Calculated properties

Calculations on Ge$_{3}$HfO$_{8}$ (Immm, No. 71) with PBEsol yield a computed smallest direct gap of 1.613 eV.
Calculations on MgGeN$_{2}$ (P3m1, No. 156) (+3% biaxial strain in the (0001) plane, other dimensions held) with PBE0 yield a computed smallest direct gap of 1.721 eV. Experimentally, MgGeN2 (Pna21) has a band gap of 4.28 eV (film, optical transmittance).
Calculations on MgCdAl4O8 (F-43m) with rSCAN yield a computed smallest direct gap of 4.097 eV.
Calculations on β-Si$_{3}$N$_{4}$ (+3% uniaxial strain along [0001]) with HSE06 yield a computed smallest direct gap of 5.479 eV. Measurements on unstrained Si3N4 (cubic spinel, Fd-3m) find a band gap of 4.8 eV (powder, soft X-ray absorption and emission spectroscopy).
Calculations on GeSi5 (Imm2) with HSE06@PBE yield a computed smallest direct gap of 1.645 eV.
Calculations on InGaSSe (P3m1) (+1.5% biaxial strain in the (0001) plane) with HSE06@PBE yield a computed smallest direct gap of 1.067 eV.
Calculations on zincblende AlAs with GW (G0W0@PBE) yield a computed smallest direct gap of 2.722 eV. Experiment gives it a smallest direct gap of 3.1 eV (300 K, at Gamma).
Calculations on HfSSe (C2/m) (+2.25% shear strain between [010] and [001]) with GW (G0W0@PBE) yield a computed smallest direct gap of 1.143 eV.
With PBEsol0, we obtain for AlGa$_{2}$Sc$_{3}$N$_{6}$ (Cm, No. 8) (-0.8% biaxial strain in the (100) plane) a computed smallest direct gap of 4.347 eV.
Calculations on Na$_{3}$Cl$_{2}$Br (P$\bar{6}$m2, No. 187) (+3% biaxial strain in the (0001) plane, other dimensions held) with r2SCAN yield a computed smallest direct gap of 4.658 eV.
With LDA (VWN), we obtain for ZrSrO$_{3}$ (Imma, No. 74) (-2.4% biaxial strain in the (001) plane) a computed smallest direct gap of 3.486 eV.
Calculations on wurtzite GaAs (+1% biaxial strain in the (10-10) plane) with HSE06@PBE yield a computed smallest direct gap of 1.046 eV. When unstrained GaAs (sphalerite, F-43m) is measured, the band gap is 1.43 eV (at Γ).